{"formula": "Ti4Ta2C5 (131) surface", "sg": "C2/m", "xc": "r²SCAN", "remark": "on (131), with the saddle 0.36 eV below the gas", "r2SCAN activation energy for H2O dissociation from the gas phase [eV]": 0.00}
{"formula": "Na2ZnS2", "sg": "Ibam", "xc": "the study of doping limits (r²SCAN, against HSE06's band edges)", "n-type Fermi-level limit below EC [eV]": 0.75, "p-type doping limit relative to the valence band maximum [eV]": 0.27, "max(n-type doping limit below CBM, p-type doping limit above VBM) [eV]": 0.75}
{"formula": "BiInO4", "sg": "P2/c", "xc": "r²SCANh", "formation energy per atom [eV per atom]": -1.27}
{"formula": "SrPrEuNbO6", "sg": "P-1", "xc": "r²SCAN+rVV10", "bulk modulus [GPa]": 142}
{"formula": "CrNb8Mo7O32", "sg": "Fmmm", "xc": "r²SCAN+U", "cell volume per atom [Å³ per atom]": 11.8}
{"formula": "Cs2UO4", "sg": "I4/mmm", "xc": "r²SCAN", "total magnetic moment per atom [μB/atom]": 0.00}
{"formula": "La3SbS6", "sg": "P21", "xc": "r²SCAN+rVV10", "total magnetic moment per atom [μB/atom]": 0.00}
{"formula": "NiSn(BO3)2", "sg": "P2/c", "xc": "r²SCAN+U", "shear modulus G [GPa]": 94, "E [GPa]": 240}
{"formula": "epsilon-FeSi (100) surface", "sg": "P2_13", "xc": "the study of adsorption in HSE06+D4 (starting from r²SCAN's structures)", "remark": "on one of two sides that nearly tie", "adsorption energy ΔE_H calculated with HSE06+D4 [eV]": -0.50}
{"formula": "InV2O5", "sg": "Cmcm", "case": "(023) surface", "xc": "r²SCAN", "surface energy γ [J m⁻²]": 0.84}
{"formula": "AlSbSe3 (010) surface", "sg": "Cmc2_1", "xc": "the study of adsorption in HSE06 (starting from r²SCAN+rVV10's structures)", "HSE06 adsorption energy of H [eV]": 1.70}
{"formula": "Gd3CuO6", "sg": "P-1", "xc": "r²SCAN+U", "cell volume per atom [Å³ per atom]": 13.4}
{"formula": "Zr6NiGa2", "sg": "P-62m", "xc": "r²SCAN+rVV10", "bulk modulus [GPa]": 115}
{"formula": "Pr9In3N2", "sg": "P-3m1", "xc": "r²SCAN", "remark": "4f moments left out", "total magnetic moment per atom [μB/atom]": 0.00}
{"formula": "Y2NiZn", "sg": "Fm-3m", "xc": "r²SCAN", "formation energy per atom [eV per atom]": -0.33}
{"formula": "CuMgP2O7", "sg": "P-1", "xc": "r²SCAN+U+rVV10", "formation energy per atom [eV per atom]": -2.37}
{"formula": "pyrite-type MgTe2", "sg": "Pa-3", "case": "neutral Mg vacancy, Mg-rich", "xc": "r²SCAN", "formation energy E_f [eV]": 3.64}
{"formula": "Hg3BeTe4 (100) surface", "sg": "P-43m", "xc": "band alignment (HSE06, as a correction to r²SCAN+rVV10)", "height of the HSE06 conduction band edge above the water reduction level at pH 7 [eV]": 0.05, "VBM offset below the O₂/H₂O redox level at pH 7 (HSE06) [eV]": -0.18, "min(HER margin, OER margin) at pH = 7 (HSE06, most stable surface) [eV]": -0.18}
{"formula": "CdZn2Se3", "sg": "Cc", "case": "(010) surface", "xc": "r²SCAN+rVV10", "surface energy γ [J m⁻²]": 0.51}
{"formula": "Sc2TiN", "sg": "Immm", "xc": "r²SCAN+rVV10", "formation energy per atom [eV per atom]": -1.07}
{"formula": "antiferrodistortive SrTiO3", "xc": "r²SCAN", "theoretical energy band gap [eV]": 2.30, "experimental value": "band gap = 3.26 eV (perovskite, single crystal, 3 K, optical absorption)"}
{"formula": "NaCN2H", "sg": "Pbcm", "xc": "DD-r²SCANH", "DD-r2SCANH minimum direct gap minus fundamental gap [eV]": 0.00}
{"formula": "Ag2CdSiS4", "sg": "I-42m", "xc": "r²SCAN", "minimum anti-site pair energy [eV]": 0.23}
{"formula": "Ba3SiO5", "sg": "I4/mcm", "xc": "HSE06", "theoretical energy band gap [eV]": 4.97}
{"formula": "Ca2ZnAsN", "sg": "P2_1/m", "xc": "r²SCAN+rVV10", "shear modulus G [GPa]": 43, "E [GPa]": 106}
{"formula": "monoclinic VO2 (11-1) surface", "sg": "P2_1/c", "xc": "r²SCAN+U+rVV10", "surface energy γ [J m⁻²]": 0.66}
{"formula": "Ca4Mg3 (107) surface", "sg": "I4/mmm", "xc": "r²SCAN", "surface energy γ [J m⁻²]": 0.61}
{"formula": "wurtzite MgTe", "sg": "P6_3mc", "xc": "HSE06", "formation energy per atom [eV per atom]": -1.04, "experimental value": "formation enthalpy = -208 kJ/mol (wurtzite (B4), 298 K)"}
{"formula": "GeSe (010) surface", "sg": "Cmcm", "xc": "r²SCAN+rVV10", "remark": "the crystal distorts in a learned potential", "electron affinity (semilocal DFT) [eV]": 3.98, "ionisation energy I at the semilocal level [eV]": 4.46, "experimental value": "GeSe (Pnma): electron affinity = 4.27 eV (ionisation energy less the band gap); GeSe (orthorhombic layered, Pnma): ionisation energy = 5.48 eV (XPS)"}
{"formula": "YSi2", "sg": "Cmcm", "xc": "r²SCAN", "ρ [g cm⁻³]": 3.97, "decomposition energy (negative if stable) [meV/atom]": 131, "atomization energy per atom [eV per atom]": 5.00, "DOS at the Fermi level [per eV per atom]": 0.44, "experimental value": "YSi2 (phase not stated): density = 4.39 g/cm³"}
{"formula": "InMoO4", "sg": "Cmmm", "xc": "r²SCAN+U", "bulk modulus [GPa]": 209}
{"formula": "CaCuAs2", "sg": "Pnma", "xc": "r²SCAN", "ρ [g cm⁻³]": 5.29, "decomposition energy (negative if stable) [meV/atom]": 28, "atomization energy per atom [eV per atom]": 3.61, "DOS at the Fermi level [per eV per atom]": 0.48}